Computed values

| compound | space group | case | functional | result | measured |
|---|---|---|---|---|---|
| HgCd3Te4 | P-43m, No. 215 | temperature: 300 | r²SCAN+rVV10 | lattice contribution to the thermal conductivity at room temperature, maximized over direction (Boltzmann equation, r2SCAN functional) 1.24 W/(m K); r2SCAN-BTE orientationally averaged lattice thermal conductivity at room temperature in the isotopically pure limit 1.25 W/(m K); Γ_4ph/Γ_total of heat-carrying phonons at room temperature (r2SCAN, BTE) 37.9 %; cutoff MFP giving half of the total lattice thermal conductivity at room temperature by the BTE with the r2SCAN meta-GGA 13.9 nm; κ_lat along the a axis at room temperature from the phonon Boltzmann equation in r2SCAN 1.24 W/(m K); component of the lattice thermal conductivity tensor along b at room temperature (DFT-r2SCAN, BTE) 1.24 W/(m K) | - |
| Ta2VO6 | P42/mnm, No. 136 | - | HSE06 | volume 11.6 Å3/atom | volume 11.05 Å³/atom (diffraction) |